Simulation summary

DFT (LDA) gives GaB3N2P2 [P3m1] (fixed AlB3N2P2 cell) (remark: doubtful: the gap is so narrow that the bands may be crossed or inverted) a calculated band gap of 0.02 eV. HSE06@PBE predicts that Mg3Hg3Se5S [Cm] has a calculated band gap of 1.12 eV. HSE06+D3(BJ) gives Zr4CAs4 [I4/mmm] a calculated band gap of 0.00 eV. hybrid DFT (HSE06) predicts that In3GaSe3S [P3m1] (biaxially strained by -0.5% in the (0001) plane) has a calculated band gap of 1.34 eV. DFT-PBEsol gives K2Au3 [Immm] ((001) in-plane biaxial strain of +3.6%, no out-of-plane cell relaxation) a calculated band gap of 0.00 eV. HSEsol predicts that ST12 Ge (remark: doubtful: the step to a band edge, which was taken from another method's bands, may not hold here) has a calculated band gap of 0.71 eV. PBE+D3(BJ) predicts that In2PAs [P3m1] (remark: doubtful: the gap is so narrow that the bands may be crossed or inverted) has a calculated band gap of 0.12 eV. DFT-PBE gives Sn5GeSi4 [Imm2] (remark: doubtful: the gap is so narrow that the bands may be crossed or inverted) a calculated band gap of 0.04 eV. DFT (r2SCAN) predicts that BaMnSb2 [I4/mmm] (at 2 GPa) has a calculated band gap of 0.00 eV. hybrid DFT (HSE06) predicts that HfGe3O8 [Immm] (fixed TiGe3O8 cell) has a calculated band gap of 3.68 eV. DFT-PBE gives Fe4GeSi3 [R3] (+3% biaxial strain in the (0001) plane, other dimensions held) (remark: doubtful: the gap is so narrow that the bands may be crossed or inverted) a calculated band gap of 0.12 eV. GW (G0W0@PBE) gives SrHfO3 [P4mm] (P = 10 GPa) a calculated band gap of 5.69 eV. In experiments on SrHfO3 (cubic perovskite, Pm-3m) at ambient pressure, the band gap is 6.1 eV. TPSS gives antiperovskite Fe3PdN ((001) in-plane biaxial strain of +3%, no out-of-plane cell relaxation) a calculated band gap of 0.00 eV. GW (G0W0@PBEsol) predicts that HfZr2O6 [I4/mmm] has a calculated band gap of 5.00 eV. GFN1-xTB (tight binding) gives 4H-SiC ((0001) in-plane biaxial strain of +1%, no out-of-plane cell relaxation) a calculated band gap of 2.45 eV. In experiments on unstrained SiC (4H, P63mc), the band gap is 3.23 eV (approximate). DFT-PBE predicts that L21 Co2MnGe has a calculated band gap of 0.00 eV. In experiments on it, the band gap is 0 eV (L21 Heusler, metallic, no gap). DFT-PBE gives In2Ga3Al3N8 [Pm] (biaxially strained by -1.5% in the (001) plane) a calculated band gap of 1.08 eV. HSE06@PBE gives trigonal Se (under uniaxial strain of -0.75% in the [11-20] direction) a calculated band gap of 1.49 eV. When unstrained Se (grey (trigonal), P3121) is measured, the band gap is 1.8 eV. DFT (r2SCAN) gives PbFCl-type BaFBr a calculated band gap of 5.41 eV. In the lab, BaFBr (P4/nmm) shows an optical gap of 7.6 eV (excitation spectrum threshold). WC gives Pb [Im-3m] a calculated band gap of 0.00 eV. In the lab, Pb (Fm-3m) shows a band gap of 0 eV (a metal, no gap). PW91 predicts that hexagonal Mg2Ni [P6_222] (ε = -3% along [0001], all other strain components zero) has a calculated band gap of 0.00 eV. DFT (LDA) predicts that RbYCdN2 [P-4m2] (remark: doubtful: the gap is so narrow that the bands may be crossed or inverted) has a calculated band gap of 0.13 eV. HSE06@PBE predicts that AlBNP [P3m1] (-3% biaxial strain in the (0001) plane) has a calculated band gap of 1.46 eV. DFT-PBE predicts that Sb10Te3 [R-3m] ((0001) in-plane biaxial strain of +3%, no out-of-plane cell relaxation) has a calculated band gap of 0.00 eV.